Ga6AsP5 (C222), +1.6% uniaxial deformation along [010] | MGGAC | calculated band gap 2.1 eV
WSe3 (P4/mbm) | r2SCAN | calculated band gap 0.4 eV
Ag2InAsTe4 (I-4) | HSE06 | calculated band gap 1.0 eV
Ba2AgCuTe2F2 (P-4m2) | DD-RSH-CAM | calculated band gap 2.9 eV
AuCl3 (P21/c) | rev-vdW-DF2 | calculated band gap 1.0 eV
KTlPb2Br6 (R3) | HSE06 | calculated band gap 3.2 eV
C2H6ISb (Pbca) | HSE06+D3 | calculated band gap 3.4 eV
ScBiS3 (R3c), +2% biaxial strain in (0001), no Poisson relaxation | SCAN+rVV10 | calculated band gap 1.9 eV
monoclinic TaTe2 (C2/m), under 4.5 GPa pressure | BEEF-vdW | calculated band gap 0.0 eV; vs experiment: TaTe2 (C2/m) at ambient pressure: band gap 0 eV (metallic, no gap)
C8H6N2O2Te4 (P-1), +3% equibiaxial strain in (010) | rVV10 (remark: doubtful: the cell isn't fully relaxed) | calculated band gap 0.0 eV
Ba2PtPdPb4 (Amm2) | vdW-DF-C09 | calculated band gap 0.0 eV
γ-TeO2, [010], [100] shear strain component = +2.25% | optB88-vdW | calculated band gap 3.1 eV; vs experiment: unstrained TeO2 (amorphous): optical gap 3.37 eV
MnPd4Pt (C2/m), +3% equibiaxial strain in (001) | PBEsol+DMFT | calculated band gap 0.0 eV
C22H14N2O2S (C2/c), +0.8% equibiaxial strain in (100) | HSE06+D3(BJ) | calculated band gap 2.5 eV
Zr5TeS3 (Cm) | SCAN+rVV10 | calculated band gap 0.0 eV
HfSe2 (Pnma) | B3LYP | calculated band gap 1.3 eV; vs experiment: HfSe2 (P-3m1): band gap 1.13 eV
La2Ru3CoPb4 (P-4m2) | vdW-DF3-opt2 | calculated band gap 0.0 eV
PuFe3B2 (P6/mmm) | AM05 | calculated band gap 0.0 eV
Cs2NaVClF5 (I4mm), non-spin-polarized | PBEsol | calculated band gap 0.0 eV
La3YLu2O9 (P3m1) | HSEsol | calculated band gap 5.3 eV
wurtzite InP (P63mc), [0001], [1-100] shear strain component = +2.25% | HSE06 | calculated band gap 1.4 eV; vs experiment: InP (P63mc): band gap 1.42 eV (nanostructure, 300 K, photoluminescence)
LiNbIrAl (F-43m) | HSE06 | calculated band gap 0.7 eV
MgHf3Ir2NiIn2 (Amm2) | HSE06 | calculated band gap 0.0 eV
UPdSb (P63/mmc) | HSE06 | calculated band gap 0.0 eV; vs experiment: band gap 0 eV (CaIn2 type, a metal, no gap)